EAM (force field) predicts that CsCl-type AuMg has a volume of 19.1 Å³ per atom. In the lab, AuMg (Pm-3m) shows a volume of 17.48 Å³/atom (diffraction).

r2SCAN+D3(BJ) gives InGa2AlAs4 in Pmm2, no. 25 (-0.8% isotropic strain within the (001) plane) a computed smallest direct gap of 1.074 eV.

PET-MAD-S 1.6 (machine-learned potential) predicts that Ta5C2Ge2Sn in R3m, no. 160 has a formation energy of 0.22 eV per atom.

HSE predicts that Ga2MoWO8F2 in P-4m2, no. 115 (uniaxially strained by +1.6% along [100], zero transverse strain) has a lowest optical phonon at the zone centre (negative if imaginary) of 42.79 cm⁻¹.

r²SCAN gives LuIn2S4 in Imma a density of states within about 0.4 eV of the Fermi level of 0.332 states/eV per atom and a highest zone-centre vibration of the computed cell of 299.1 cm⁻¹.

MACE-MPA-0 (machine-learned potential) gives GaAl2N3 in P3m1, no. 156 ([0001] axis strained uniaxially by -3%) a volume of 10.8 Å³ per atom.

optB86b-vdW gives alpha-titanium (+1.5% isotropic strain within the (10-10) plane) a volume of 17.2 Å³ per atom. As measured, unstrained Ti (P63/mmc) has a volume of 17.64 Å³/atom (diffraction).

r²SCAN gives Sn3Ge4C in P3m1 (+2% uniaxial strain along [0001], other dimensions held) an energy relative to the unstrained cell of 4.651 meV/atom and a uniaxial stress, positive in tension of 3.040 GPa.